| crystal | symmetry | system | functional | remark | result | experiment |
|---|---|---|---|---|---|---|
| Ge6SSe2Te3 | C2 | +1% biaxial strain in the (001) plane | DFT (PBE) | - | longest distance from Ge to its first shell of neighbours 3.160 Å; strain normal to the (001) plane -0.702 % | - |
| KLaHf2O6 | I-42m, #121 | - | r2SCAN meta-GGA | - | volume 13.6 Å³ per atom | - |
| MnFe2Ni3 | Pmmm | - | DFT (PBE) | - | net magnetic moment 1.39 μB per atom | - |
| B2 TiPt | - | - | DFT-LDA | - | density of states within about 0.2 eV of the Fermi level 1.369 states/eV per atom; mean Fermi velocity 4.072 10⁵ m/s | - |
| MgZnSe2 | R-3m, #166 | - | vdW-DF-cx | - | calculated band gap 0.59 eV | - |
| W2S3Te | Imm2, #44 | +1% uniaxial strain along [100], other dimensions held | PBE+D3(BJ) | - | mean distance to the nearest neighbour 2.457 Å; shortest distance from Te to its first shell of neighbours 2.705 Å; longest distance from Te to its first shell of neighbours 2.722 Å | - |
| CoNi4Si10 | R-3m | +1% uniaxial strain along [0001] | DFT (PBEsol) | - | calculated band gap 0.00 eV | - |
| GaB5N5P | P3m1, #156 | - | DFT (PBE) | - | density of states within about 0.4 eV of the Fermi level 0.029 states/eV per atom | - |
| GdRu2 | Fd-3m, #227 | -1.2% biaxial strain in the (001) plane | DFT-LDA | - | net magnetic moment 2.26 μB per atom | unstrained GdRu2 (MgZn2 type, P63/mmc): saturation moment per atom = 2.1 μB (0 K) |
| MgCdZn2O4 | Pm, #6 | +4.5% shear strain between [100] and [010] | r2SCAN+D3(BJ) | - | mean electron effective mass 0.22 electron masses | - |
| PtNi2Si6 | P-3m1 | - | PW91 | - | density of states within about 0.2 eV of the Fermi level 0.299 states/eV per atom | - |
| cubic germanium monosulfide | Fm-3m, #225 | - | DFT (PBEsol) | - | volume 19.0 Å³ per atom | GeS (Pnma): volume = 20.48 Å³/atom (diffraction) |
| η-Cu2In | - | - | DFT (PBE) | - | density of states within about 0.2 eV of the Fermi level 0.183 states/eV per atom | - |
| HfZrGe2O8 | P2 | -1% biaxial strain in the (100) plane | HSE06@PBE | - | calculated band gap 5.48 eV | - |
| PtAg2Cu3 | Cm, #8 | - | DFT (PBEsol) | - | lattice constant a 13.59 Å; lattice constant b 2.765 Å; lattice constant c 4.684 Å; density 11.99 g/cm³; mean distance to the nearest neighbour 2.601 Å; β of the conventional cell 108.9 ° | - |
| iridium diselenide (IrSe2) | P-3m1, #164 | +2.4% biaxial strain in the (0001) plane, other dimensions held | SCAN | - | density of states at the Fermi level 0.623 states/eV per atom; mean Fermi velocity 4.092 10⁵ m/s | - |
| TiSiO4 | Cmmm | - | DFT-LDA | - | bulk modulus 275 GPa | - |
| KMgScN2 | P-4m2, #115 | - | PBE+rVV10L | - | lowest optical phonon at the zone centre (negative if imaginary) 54.17 cm⁻¹ | - |
| Cs2MnO3 | Cmce, #64 | - | PBE+U | - | formation energy -1.78 eV per atom | - |
| AuSn8Sb | C222 | +1.5% biaxial strain in the (100) plane | DFT (PBE) | - | lattice constant a 6.535 Å; lattice constant b 12.76 Å; lattice constant c 6.880 Å; density 7.340 g/cm³; mean distance to the nearest neighbour 2.971 Å; shortest distance from Sn to its first shell of neighbours 2.937 Å | - |
| AgInTe2 | R3m | +1.6% biaxial strain in the (11-20) plane, other dimensions held | vdW-DF-cx | - | density of states within about 0.2 eV of the Fermi level 0.199 states/eV per atom; mean Fermi velocity 3.312 10⁵ m/s; energy relative to the unstrained cell 4.494 meV/atom; mean in-plane stress, positive in tension 1.295 GPa | - |
| diopside (CaMgSi2O6) | C2/c | +1% biaxial strain in the (001) plane | rigid-ion Morse (force field) | - | volume 11.5 Å³ per atom | unstrained CaMgSi2O6 (C2/c): volume = 10.98 Å³/atom (diffraction) |
| manganese monosilicide (MnSi) | Pm-3m, #221 | - | MACE-MPA-0 (machine-learned potential) | - | volume 10.6 Å³ per atom | MnSi (P213): volume = 11.82 Å³/atom (diffraction) |
| BaPbHf2O6 | P4/mmm, #123 | -2.4% biaxial strain in the (001) plane | vdW-DF | doubtful | hole mass (harmonic mean over directions) 0.532 m_e | - |